DFT results

Calculations on a Pt dopant on a Sn site in D019 SnTi3 (16.7% Pt substitution) with HSEsol (remark: doubtful: the average over energy may be far from the value at the Fermi level itself, and can even change the other way) yield a density of states within about 0.4 eV of the Fermi level of 0.660 states/eV per atom.
With BEEF-vdW, we obtain for Ga5N2Sb3 (Cm) (remark: doubtful: it includes the strain energy of another functional's geometry) a formation energy of 0.11 eV per atom.
With SevenNet-l3i5+D3(BJ) (machine-learned potential), we obtain for a Cd dopant on a Sc site in GaIn2N4Sc (Cm) (site fraction 1/4) a substitution energy of 4.99 eV.
With DFT (PBEsol), we obtain for a neutral In vacancy (site 5 of 6) in In2NP (Cm) (36-atom cell) (remark: doubtful: the moment doesn't fit the electron count, so bands are partly filled on this k-mesh) a net spin moment of the cell of 1.437 μB and a largest spin moment on one atom of 0.349 μB.
Calculations on a (110) slab of CoNi3Sc4 (P4/mmm) (8.8 Å thick) with HSE06 hybrid DFT (remark: doubtful) yield a work function of 3.68 eV.
Calculations on Cu4LaPt (P-6m2) with DFT-LDA yield a density of states within about 0.4 eV of the Fermi level of 0.472 states/eV per atom.
With N12-SX, we obtain for post-perovskite GeMgO3 a calculated widest gap near the Fermi level of 5.169 eV and a calculated gap between filled and empty levels of 5.169 eV. When GeMgO3 (Pbca) is measured, the optical gap is 5.68 eV (polycrystal, 295 K, diffuse reflectance).
With vdW-DF-cx, we obtain for a 2D sheet of Se8SnV2Zr (C2) (1 ML) a density of states within about 0.2 eV of the Fermi level of 0.476 states/eV per atom, a spin polarisation near the Fermi level of 78.20 % and a largest spin moment on one atom of 1.230 μB.
Calculations on the (110) surface of Ni3AuZn2 (P4/mmm) (4.0 Å film) with r2SCAN meta-GGA yield a work function of 4.74 eV.
With r2SCAN meta-GGA, we obtain for a (100) slab of CoInTi2 (C2/m) (18.5 Å thick) a density of states within about 0.2 eV of the Fermi level of 0.799 states/eV per atom.
Calculations on Bi2La4Sb2Sc3Zr (C2) with PET-OMat-S (machine-learned potential) yield an elastic Debye temperature of 209.4 K.
With r2SCAN meta-GGA, we obtain for a (100) slab of BiCY3 (P4/mbm) (3.4 Å thick) a work function of 2.74 eV.